Calculated properties

PBEsol on HSE06 bands + spin-orbit coupling predicts that B3 beryllium selenide has a spherically averaged electron mobility μn (300 K) of 553.0 cm²/Vs and a directionally averaged hole mobility at room temperature of 275.4 cm²/Vs.
PBEsol on HSE06 bands + spin-orbit coupling gives half-Heusler HfPtGe (F-43m) (+0.8% uniaxial strain along [001]) a spherically averaged electron mobility μn (300 K) of 65.94 cm²/Vs, an electron mobility μe in the loading direction at room temperature of 72.53 cm²/Vs, an average electron mobility perpendicular to the stress at room temperature of 62.63 cm²/Vs, a directionally averaged hole mobility at room temperature of 207.1 cm²/Vs, a μh along the stress axis at room temperature of 201.3 cm²/Vs and a mean hole mobility transverse to the applied stress at room temperature of 210.0 cm²/Vs.
PBEsol on HSE06 bands + spin-orbit coupling gives rock-salt magnesium selenide (Fm-3m) a spherically averaged electron mobility μn (300 K) of 146.1 cm²/Vs and a directionally averaged hole mobility at room temperature of 23.82 cm²/Vs.
PBEsol on HSE06 bands + spin-orbit coupling predicts that zinc-blende ZnS (-1% biaxial strain in the (001) plane) has a spherically averaged electron mobility μn (300 K) of 465.7 cm²/Vs, an electron mobility at room temperature averaged over directions in the strained plane of 465.6 cm²/Vs, an electron mobility perpendicular to the strained plane at room temperature of 465.8 cm²/Vs, a directionally averaged hole mobility at room temperature of 56.21 cm²/Vs, an in-plane averaged hole mobility μh (strained plane, T = 300 K) of 57.92 cm²/Vs and a hole drift mobility perpendicular to the plane of strain (T = 300 K) of 52.78 cm²/Vs. In experiments on unstrained ZnS (F-43m), the electron mobility is 110 cm²/(V s) (295 K). In experiments on unstrained ZnS (β, zincblende, F-43m), the hole mobility is 10 cm²/(V s).
PBEsol on HSE06 bands + spin-orbit coupling predicts that rock-salt cadmium sulphide (Fm-3m) has a spherically averaged electron mobility μn (300 K) of 200.3 cm²/Vs. In the lab, CdS (P63mc) shows an electron mobility of 250 cm²/(V s) (295 K).
PBEsol on HSE06 bands + spin-orbit coupling gives gallium phosphide (GaP) (+1.6% biaxial strain in the (001) plane) a spherically averaged electron mobility μn (300 K) of 472.2 cm²/Vs, an electron mobility at room temperature averaged over directions in the strained plane of 629.3 cm²/Vs, an electron mobility perpendicular to the strained plane at room temperature of 158.0 cm²/Vs, a directionally averaged hole mobility at room temperature of 510.8 cm²/Vs, an in-plane averaged hole mobility μh (strained plane, T = 300 K) of 420.8 cm²/Vs and a hole drift mobility perpendicular to the plane of strain (T = 300 K) of 690.7 cm²/Vs. In the lab, GaP (zincblende, F-43m) shows an electron mobility of 160 cm²/(V s) (300 K, donor density about 1e17 cm-3). In the lab, unstrained GaP (zincblende, F-43m) shows a hole mobility of 150 cm²/(V s) (300 K).
PBEsol on HSE06 bands + spin-orbit coupling predicts that wurtzite ZnO (P63mc) (-1% biaxial strain in the (0001) plane) has a spherically averaged electron mobility μn (300 K) of 299.9 cm²/Vs, an electron mobility at room temperature averaged over directions in the strained plane of 316.8 cm²/Vs and an electron mobility perpendicular to the strained plane at room temperature of 266.1 cm²/Vs. Experimentally, unstrained ZnO (wurtzite, P63mc) has an electron mobility of 200 cm²/(V s) (bulk).
PBEsol on HSE06 bands + spin-orbit coupling predicts that zinc selenide (ZnSe) (+2% biaxial strain in the (001) plane) has a spherically averaged electron mobility μn (300 K) of 763.8 cm²/Vs, an electron mobility at room temperature averaged over directions in the strained plane of 764.4 cm²/Vs, an electron mobility perpendicular to the strained plane at room temperature of 762.5 cm²/Vs, a directionally averaged hole mobility at room temperature of 98.71 cm²/Vs, an in-plane averaged hole mobility μh (strained plane, T = 300 K) of 81.35 cm²/Vs and a hole drift mobility perpendicular to the plane of strain (T = 300 K) of 133.4 cm²/Vs. In the lab, unstrained ZnSe (F-43m) shows an electron mobility of 600 cm²/(V s) (295 K) and a hole mobility of 28 cm²/(V s) (298 K).
PBEsol on HSE06 bands + spin-orbit coupling predicts that wurtzite AlN (P63mc) has a spherically averaged electron mobility μn (300 K) of 808.4 cm²/Vs, an electron mobility in the ab plane at room temperature of 935.2 cm²/Vs, a c-axis component of the electron mobility tensor at room temperature of 554.8 cm²/Vs, an electron mobility at room temperature averaged over directions in the strained plane of 935.2 cm²/Vs, an electron mobility perpendicular to the strained plane at room temperature of 554.8 cm²/Vs and a directionally averaged hole mobility at room temperature of 68.80 cm²/Vs. As measured, it has an electron mobility of 426 cm²/(V s) and a hole mobility of 14 cm²/(V s) (wurtzite, highest value).
PBEsol on HSE06 bands + spin-orbit coupling gives aluminum antimonide (AlSb) (+0.5% biaxial strain in the (001) plane) a spherically averaged electron mobility μn (300 K) of 452.4 cm²/Vs, an electron mobility at room temperature averaged over directions in the strained plane of 595.7 cm²/Vs, an electron mobility perpendicular to the strained plane at room temperature of 165.7 cm²/Vs, a directionally averaged hole mobility at room temperature of 515.5 cm²/Vs, an in-plane averaged hole mobility μh (strained plane, T = 300 K) of 486.1 cm²/Vs and a hole drift mobility perpendicular to the plane of strain (T = 300 K) of 574.3 cm²/Vs. As measured, unstrained AlSb (cubic, F-43m) has an electron mobility of 200 cm²/(V s) (300 K). As measured, unstrained AlSb (zincblende, F-43m) has a hole mobility of 0.04 m²/(V s), or 400 cm²/(V s) (298 K).
PBEsol on HSE06 bands + spin-orbit coupling gives YAlN2 (P3m1) (+1.5% biaxial strain in the (0001) plane) a spherically averaged electron mobility μn (300 K) of 336.5 cm²/Vs, an electron mobility at room temperature averaged over directions in the strained plane of 386.4 cm²/Vs and an electron mobility perpendicular to the strained plane at room temperature of 236.8 cm²/Vs.
PBEsol on HSE06 bands + spin-orbit coupling gives GaBP2 (R3m) (+5.4% shear strain between [0001] and [1-100]) a spherically averaged electron mobility μn (300 K) of 451.0 cm²/Vs and a directionally averaged hole mobility at room temperature of 524.8 cm²/Vs.
PBEsol on HSE06 bands + spin-orbit coupling predicts that rutile tin dioxide has a spherically averaged electron mobility μn (300 K) of 337.4 cm²/Vs, an electron mobility in the ab plane at room temperature of 289.4 cm²/Vs, a c-axis component of the electron mobility tensor at room temperature of 433.5 cm²/Vs, an electron mobility at room temperature averaged over directions in the strained plane of 289.4 cm²/Vs and an electron mobility perpendicular to the strained plane at room temperature of 433.5 cm²/Vs. Experiment gives it an electron mobility of 250 cm²/(V s) (bulk, approximate value), an electron mobility of 260 cm²/(V s) and an electron mobility of 240 cm²/(V s) (rutile, single crystal, 300 K, Hall mobility).
PBEsol on HSE06 bands + spin-orbit coupling gives InAl2N3 (P3m1) a spherically averaged electron mobility μn (300 K) of 785.0 cm²/Vs, an electron mobility in the ab plane at room temperature of 721.3 cm²/Vs, a c-axis component of the electron mobility tensor at room temperature of 912.4 cm²/Vs, a directionally averaged hole mobility at room temperature of 26.35 cm²/Vs, a basal-plane μp at room temperature of 39.22 cm²/Vs and a hole drift mobility μp (∥ c, T = 300 K) of 0.607 cm²/Vs.
PBEsol on HSE06 bands + spin-orbit coupling gives AlBAs2 (P-4m2) (-0.5% uniaxial strain along [100]) (remark: doubtful) a spherically averaged electron mobility μn (300 K) of 204.3 cm²/Vs, an electron mobility μe in the loading direction at room temperature of 159.2 cm²/Vs, a directionally averaged hole mobility at room temperature of 813.7 cm²/Vs, a μh along the stress axis at room temperature of 1208 cm²/Vs and a mean hole mobility transverse to the applied stress at room temperature of 616.4 cm²/Vs.
PBEsol on HSE06 bands + spin-orbit coupling gives zinc silicon nitride (ZnSiN2) (R3m) (-3% biaxial strain in the (0001) plane) a spherically averaged electron mobility μn (300 K) of 297.4 cm²/Vs, an electron mobility at room temperature averaged over directions in the strained plane of 325.8 cm²/Vs, an electron mobility perpendicular to the strained plane at room temperature of 240.7 cm²/Vs, a directionally averaged hole mobility at room temperature of 44.84 cm²/Vs and an in-plane averaged hole mobility μh (strained plane, T = 300 K) of 62.69 cm²/Vs.
PBEsol on HSE06 bands + spin-orbit coupling predicts that B3 beryllium sulfide has a spherically averaged electron mobility μn (300 K) of 573.5 cm²/Vs, an electron mobility μe in the loading direction at room temperature of 573.5 cm²/Vs, an average electron mobility perpendicular to the stress at room temperature of 573.5 cm²/Vs, a directionally averaged hole mobility at room temperature of 153.3 cm²/Vs, a μh along the stress axis at room temperature of 153.3 cm²/Vs and a mean hole mobility transverse to the applied stress at room temperature of 153.3 cm²/Vs.
PBEsol on HSE06 bands + spin-orbit coupling gives ScGaN2 (P3m1) a spherically averaged electron mobility μn (300 K) of 673.8 cm²/Vs, an electron mobility in the ab plane at room temperature of 835.3 cm²/Vs and a c-axis component of the electron mobility tensor at room temperature of 350.9 cm²/Vs.
PBEsol on HSE06 bands + spin-orbit coupling gives ZnTe (F-43m) a spherically averaged electron mobility μn (300 K) of 1411 cm²/Vs and a directionally averaged hole mobility at room temperature of 167.1 cm²/Vs. Experimentally, ZnTe (F-43m) has an electron mobility of 0.033 m²/(V s) (298 K) and a hole mobility of 0.01 m²/(V s) (300 K, p-type).
PBEsol on HSE06 bands + spin-orbit coupling predicts that InGaN2 (P-4m2) has a spherically averaged electron mobility μn (300 K) of 2829 cm²/Vs, an electron mobility in the ab plane at room temperature of 2914 cm²/Vs, a c-axis component of the electron mobility tensor at room temperature of 2657 cm²/Vs, an electron mobility μe in the loading direction at room temperature of 2657 cm²/Vs, an average electron mobility perpendicular to the stress at room temperature of 2914 cm²/Vs and a directionally averaged hole mobility at room temperature of 120.8 cm²/Vs.
PBEsol on HSE06 bands + spin-orbit coupling predicts that antifluorite sodium selenide (Fm-3m) (+2% biaxial strain in the (110) plane) has a spherically averaged electron mobility μn (300 K) of 93.48 cm²/Vs, an electron mobility at room temperature averaged over directions in the strained plane of 93.11 cm²/Vs and an electron mobility perpendicular to the strained plane at room temperature of 94.22 cm²/Vs.
PBEsol on HSE06 bands + spin-orbit coupling gives NaInSe2 (R-3m) (+2.4% biaxial strain in the (0001) plane) a spherically averaged electron mobility μn (300 K) of 146.5 cm²/Vs, an electron mobility at room temperature averaged over directions in the strained plane of 159.1 cm²/Vs and an electron mobility perpendicular to the strained plane at room temperature of 121.3 cm²/Vs.
PBEsol on HSE06 bands + spin-orbit coupling gives AlBP2 (P3m1) (+1.5% uniaxial strain along [1-100]) a spherically averaged electron mobility μn (300 K) of 661.9 cm²/Vs, an electron mobility μe in the loading direction at room temperature of 728.4 cm²/Vs, an average electron mobility perpendicular to the stress at room temperature of 628.7 cm²/Vs, a directionally averaged hole mobility at room temperature of 374.2 cm²/Vs, a μh along the stress axis at room temperature of 217.0 cm²/Vs and a mean hole mobility transverse to the applied stress at room temperature of 452.9 cm²/Vs.
PBEsol on HSE06 bands + spin-orbit coupling gives BAlN2 (P3m1) a spherically averaged electron mobility μn (300 K) of 136.2 cm²/Vs, an electron mobility in the ab plane at room temperature of 97.13 cm²/Vs and a c-axis component of the electron mobility tensor at room temperature of 214.2 cm²/Vs.